Calculated properties

formula  space group  case  experiment  theory  remark  result
yttrium aluminum nitride YAl3N4  Cm  substitutional hafnium on the aluminum site, ordered alloy, Wyckoff position 2a, coordinated by 4 N at an average distance of 1.95 Å  -  r2SCAN  -  Bader charge of the Hf atom in charge state +1 2.33 e
IrSi  Pnma  (001) surface, outer planes as cut: Ir/Ir/Si/Si at depths of 0.0/0.6/1.4/2.3 Å, axes: 5.6 × 3.3 × 6.3 Å  IrSi (Pnma): work function 5.08 eV (photoemission in UHV)  optB88-vdW//rev-vdW-DF2  not checked against measurements  workfunction 5.10 eV
an extra Ru atom in fluorosilicate glass (SiOF) with 7% F  -  charge 0, mean over cells  -  r2SCAN+rVV10 on r2SCAN geometries  not checked against measurements; the glass is a bond-switching model  Em for migration 10 Å away from the lowest-energy site 1.14 eV
gaseous C6H5Br⁺  -  doublet, cation of: bromobenzene  -  ωB97X-D3(BJ)  -  charge on the Br atom from Hirshfeld population analysis (HPA) 0.30 e; Hirshfeld partial charge on the carbon bearing no hydrogen 0.06 e; least positive Hirshfeld (stockholder) charge carried by any one CH group 0.11 e; most positive CH group charge (Hirshfeld) 0.20 e; net Hirshfeld spin population at the Br site 0.27; Hirshfeld spin population on the C atom not bonded to H 0.23
adsorbate-free Ge(001)-(2×1)  -  reaction Al (adatom) + Ge (top layer) → Al (top layer) + Ge (adatom) (an adatom's exchange into the top layer), surface supercell of 2.56 nm²  -  transition-state theory on rev-vdW-DF2//r2SCAN+rVV10  not checked against measurements  common logarithm of the reaction rate constant over the barrier (s⁻¹) at T = 300 °C 8.9; common logarithm of the reaction rate constant over the barrier (s⁻¹) at T = 400 °C 9.5; common logarithm of the reaction rate constant over the barrier (s⁻¹) at T = 500 °C 9.9
amorphous In-Ga-Zn-O (In:Ga:Zn = 2:1:3)  -  In atom (neighbours O at 2.10, 2.12, 2.17, 2.23, 2.26 and 2.35 Å; nearest metal In at 3.21 Å; 3.12 Å from the defect) at interstitial H (charge 0; as H on metal; nearest metals Zn at 1.8 Å, Zn at 1.9 Å, Zn at 2.6 Å, Ga at 2.6 Å and Zn at 3.0 Å)  -  HSE06 on r2SCAN geometries  a learned potential made the glass; the structure isn't a minimum in HSE06; this form is never the stable one in HSE06  Ns↑ − Ns↓ in the atom's PAW sphere -0.001 electrons; p-electron spin moment of the atom within its PAW sphere -0.001 electrons; d spin density integrated over the atom's PAW sphere 0.000 electrons
gas-phase dissociative ionization e⁻ + Si(O)HMe → Si(O)Me⁺ + H + 2 e⁻  -  -  -  ωB97M-V//ωB97X-D3(BJ)  not checked against measurements  0 K thermochemical limit for the reaction 11.67 eV
wurtzite Zn0.67Mg0.33O doped with Sn (4.17% of cation sites), charge-compensated by cation vacancies (4.17% of cation sites)  -  fully relaxed, single Zn28Mg16Sn2O48 SQS, single domain  -  r2SCAN+rVV10  not checked against measurements; functionals disagree widely  piezoelectric coefficient e33 2.15 C/m²
pyridine adsorbed on fluorinated β-Ga2O3(010), with 2.9 terminal F and 8.7 bridging F per nm²  -  coverage 0.73 per nm², intact  -  r2SCAN+rVV10  not checked against measurements; the surface is metastable, as it has a lower form  adsorbate binding energy Eb (more negative = stronger binding) -2.16 eV
parallel bilayer of SnS2 on GaS in AbbA AbC stacking  -  bottom-up stacking notation, uppercase anions, strained into a commensurate 1×1 cell  -  optB86b-vdW  not checked against measurements; sensitive to the choice of valence shells  interlayer sliding energy relative to the AbbA BcA registry 69.20 meV per unit cell; d_int (distance between the layers' facing atomic planes) 3.685 Å
2H-MoTe2  P63/mmc  interstitial Zn  -  r2SCAN+rVV10 with HSE06 band edges  a lower state may be missing; such peaks were too low in GaN  Eem (radiative e⁻ capture, initial charge +2) 0.67 eV
splitting of chemisorbed AlCl2I into adsorbed AlCl2 and an iodine adatom on Al-terminated Al3Ta(110)  -  -  -  rev-vdW-DF2  this method missed its lab check  reaction barrier measured from the adsorbed reactant 0.44 eV; TS energy vs. gas-phase reactant -2.00 eV
amorphous Ga-Zn mixed oxide with a molar Ga-to-Zn ratio of 1:2  -  O atom (bonded to 2 Ga and 1 Zn; 3.55 Å from the defect) at an O vacancy (charge +2; the missing O was bonded to 1 Ga and 2 Zn; nearest metals Zn at 2.5 Å, Zn at 2.5 Å, Ga at 2.9 Å, Ga at 3.1 Å and Ga at 3.4 Å)  -  r2SCAN  such values missed their lab check; a learned potential made the glass; includes a lasting rearrangement of the glass  C_Q (e²qQ/h) of ¹⁷O 5.56 MHz; electric field gradient asymmetry parameter 0.20
thermal ALD of NiSi on Ni/Si-terminated NiSi(111) from NiCp2, then SiH3CH3  -  doses: 10 Pa for 2 s then 100 Pa for 10 s, with 5 s purges  -  a mean-field microkinetic model on RPBE//rev-vdW-DF2 (worse than guessing on published processes)  this model missed its lab check; the model has no sink for the precursor's carbon, so any that stays limits growth; no growth of NiSi; that may be false, as this functional puts deposition too far uphill  net growth per cycle (GPC) of Ni at 100 °C 0.00 atoms/nm²; net growth per cycle (GPC) of Si at 100 °C 0.00 atoms/nm²; net growth per cycle (GPC) of Ni at 200 °C 0.00 atoms/nm²; net growth per cycle (GPC) of Si at 200 °C 0.00 atoms/nm²
clean RuAl(110)  -  surface Al atom (bonded to 6 Ru and 3 Al, and to S of the adsorbate; 0.2 Å below the adsorbate-free surface's top heavy atom) beside intact adsorbed thiophene, areal coverage of 1.00 per square nanometer  -  PBEsol ΔSCF on r2SCAN+rVV10 geometries  its lab check passed, but had no case like this; at best metastable, as a reacted form is lower  Al 2p3/2 core-level shift with respect to the substrate line 0.58 eV
ferroelectric orthorhombic HfO2  -  substitutional titanium on the hafnium site, spin state with total moment 0 μB for defect charge 0 and 1 μB for defect charge -1  -  DD-r2SCAN  such values missed their lab check  reorganization energy in charge state 0, from the optimized geometry of charge state -1 1.10 eV; Huang–Rhys factor on the q = 0 potential energy surface, starting from the q = -1 structure 22; 1D effective phonon energy ħΩ, charge 0, 0/-1 CCD 45 meV; reorganization energy in charge state -1, from the optimized geometry of charge state 0 1.16 eV; Huang–Rhys factor on the q = -1 potential energy surface, starting from the q = 0 structure 24; 1D effective phonon energy ħΩ, charge -1, 0/-1 CCD 43 meV